1. NbW (Pm, monoclinic): r²SCAN+rVV10 density of states within about 0.4 eV of the Fermi level 0.655 states/eV per atom
2. LiZnN (lithium zinc nitride) (F-43m, cubic), (110) surface plane, 10.4-Å-thick slab: DFT-PBE mean distance to the nearest neighbour 2.069 Å, distance between the film's outermost nuclei 9.466 Å, shortest distance between two atoms 2.016 Å
3. NbWReS6, atomically thin sheet: HSE06@PBE computed widest gap near the Fermi level 1.841 eV, computed gap between filled and empty levels 1.841 eV
4. PdTa2S4Se2 (Cm, monoclinic), point defect Hf_{Ta} (next to 3 S and 4 Se), 25% Hf doping: PBE+D3(BJ) lattice constant a 11.86 Å, lattice constant b 3.287 Å, lattice constant c 10.24 Å, mean distance from the doped site to its 7 nearest neighbours 2.631 Å, change in volume per atom 1.413 %
5. PtPdSi2 (Pmc21, orthorhombic), point defect As_{Si} (next to 4 Pd, 2 Pt and 2 Si), 1 out of 16: DFT (LDA) lattice constant a 3.543 Å, lattice constant b 5.956 Å, lattice constant c 5.531 Å, mean distance from the doped site to its 8 nearest neighbours 2.636 Å, change in volume per atom 0.965 %
6. alpha-quartz germanium oxide: DFT (LDA) computed widest gap near the Fermi level 3.224 eV, computed gap between filled and empty levels 3.224 eV [observed: band gap = 6.6 eV (hexagonal, quartz type)]
7. CdZn2Te3 (P63mc, hexagonal), point defect Al_{Zn} (site 1 of 2), 1 out of 12: DFT-PBEsol computed widest gap near the Fermi level 0.681 eV, computed gap between filled and empty levels 0.000 eV
8. CuSnO2 (P4mm, tetragonal), atomically thin sheet, layer number N = 1: DFT-PBEsol (remark: doubtful) density of states within about 0.2 eV of the Fermi level 0.290 states/eV per atom
9. AgInI4 (P-3m1, trigonal), point defect S_{I} (site 3 of 4), 1 out of 24: DFT (LDA) density of states within about 0.4 eV of the Fermi level 0.702 states/eV per atom
10. HgZn7Se4S4 (Pm, monoclinic): DFT-PBE volume 22.7 Å³ per atom
11. rhombohedral Bi2Se3 (R-3m), sheet, 1 layer: DFT (LDA) computed band gap 0.82 eV [observed: Bi2Se3 (tetradymite-type, 6 quintuple layers, R-3m): optical gap = 0.5 eV (few layers, film, 6 layers, optical absorption)]
12. NbMoS4 (C2/m, monoclinic), atomically thin sheet, 2-layer: r²SCAN+rVV10 work function 6.24 eV